According to DFT (PBE), tetragonal YAg2P2 [No. 139] (using the YNi2P2 cell parameters) has a computed E_gap of 0.0 eV.

According to DFT (PBE), monoclinic ordered SnS0.75Se0.75Te0.5 [No. 6] (using the Pt4S3Se3Te2 cell parameters) has a computed E_gap of 0.0 eV.

Measurements on AgHgAsS3 (Cc) find a band gap of 1.9 eV (powder). According to HSE06@PBE, laffittite (AgHgAsS3) has a computed E_gap of 2.0 eV.

When BiSbSe2Te (tetradymite solid solution, R-3m) is measured, the band gap is 0.3 eV (77 K, scanning tunneling spectroscopy). At the HSE06@PBE level, BiSbSe2Te [R3m] shows a computed E_gap of 0.7 eV.

According to hybrid DFT (HSE06), monoclinic MoV3O8 [No. 12] has a computed E_gap of 0.0 eV.

In experiments on Ga0.5In0.5Sb (alloy, F-43m) at ambient pressure, the band gap is 0.34 eV. At the r2SCAN0 level, CuAu-ordered Ga0.5In0.5Sb (at 1.5 gigapascals) shows a computed E_gap of 1.4 eV.

According to DFT (PBEsol), monoclinic ordered Sn0.5Ge0.5C [No. 8] has a computed E_gap of 1.9 eV.

At the HSEsol level, orthorhombic Ba2SrZr3O9 [No. 65] shows a computed E_gap of 4.6 eV.

According to PBE0@PBE, monoclinic ordered KNaSi0.25Ge0.75As2 [No. 5] (remark: doubtful: the k-points may have missed a band edge, or a crossing of bands) has a computed E_gap of 2.1 eV.

At the hybrid DFT (HSE06) level, trigonal ordered Mg0.5Cd0.5S [No. 156] (at 2 gigapascals) shows a computed E_gap of 3.3 eV.

As measured, unstrained C (diamond, Fd-3m) has a band gap of 5.45 eV (298 K). At the GW (G0W0@PBE) level, cubic diamond (carbon) ((001) in-plane biaxial strain of +0.5%) shows a computed E_gap of 5.4 eV.

According to HSE06@PBE, orthorhombic Na2AuP [No. 63] (uniaxial [001] strain of +1%) has a computed E_gap of 0.8 eV.

At the HSE06@PBE level, rhombohedral CaMgF2I2 [No. 166] (using the CaCdF2I2 cell parameters) shows a computed E_gap of 4.3 eV.

According to hybrid DFT (HSE06), hexagonal La3AgSiS7 [No. 173] (uniaxial [0001] strain of -2.25%) has a computed E_gap of 2.8 eV.

According to GLLB-SC, orthorhombic MgPbS2 [No. 59] (uniaxial [100] strain of +2%) has a computed E_gap of 2.2 eV.

At the GW (G0W0@PBEsol) level, cubic AlB3P4 [No. 215] (uniaxially strained by +1.5% along [111], zero transverse strain) shows a computed E_gap of 1.5 eV.

As measured, ZrO2 (P42/nmc) has a band gap of 5.8 eV (tetragonal). At the hybrid DFT (HSE06) level, tetragonal zirconium(IV) oxide [No. 137] shows a computed E_gap of 5.7 eV.

According to DFT (r2SCAN), Cu2InGaO4 [P-6m2] has a computed E_gap of 0.6 eV.

According to HSEsol, HfTi3O8 [Cmmm] (+1.5% uniaxial strain along [010], other dimensions held) has a computed E_gap of 3.4 eV.

At the optB86b-vdW level, tetragonal ordered Sn0.625Ge0.375O [No. 99] (17% unlike-species pairs, P4mm ordering) shows a computed E_gap of 0.5 eV.

At the HSE06@PBE level, Zn4S2SeTe [P3m1] shows a computed E_gap of 1.3 eV.

Measurements on CsSnCl1.5Br1.5 (alloy, Pm-3m) find a band gap of 2.26 eV (diffuse reflectance). At the DFT (r2SCAN) level, tetragonal ordered CsSnCl1.5Br1.5 [No. 99] shows a computed E_gap of 0.9 eV.

At the DFT (PBEsol) level, VPtTe4 [P2/m] (-1.2% biaxial strain in the (001) plane) shows a computed E_gap of 0.0 eV.

According to revPBE, ZrHfSe4 [P-4m2] has a computed E_gap of 0.4 eV.

At the HSE06@PBE level, Al7PAs6 [Imm2] shows a computed E_gap of 2.1 eV.

At the WC level, rhombohedral ordered Sn0.125Ge0.75Si0.125 [No. 160] ((11-20) in-plane biaxial strain of -1%) shows a computed E_gap of 0.0 eV.

According to DFT (LDA), rhombohedral Al3Co4 [No. 166] (using the Fe3Co4 cell parameters) has a computed E_gap of 0.0 eV.

According to PBE0, LaCeO3 [P3m1] (+2.4% biaxial strain in the (0001) plane) has a computed E_gap of 3.4 eV.

At the HSE06@PBE level, a 2D form of stannous sulfide (using the PbS cell parameters) shows a computed E_gap of 1.8 eV.

As measured, LaScO3 (Pnma) at ambient pressure has a band gap of 6.0 eV (onset of optical conductivity). At the hybrid DFT (HSE06) level, LaScO3 [P3m1] (at 16 GPa) shows a computed E_gap of 5.2 eV.

According to WC, rhombohedral NaNbN2 [No. 166] has a computed E_gap of 1.0 eV.

At the hybrid DFT (HSE06) level, rhombohedral InBiFe2O6 [No. 146] shows a computed E_gap of 2.7 eV.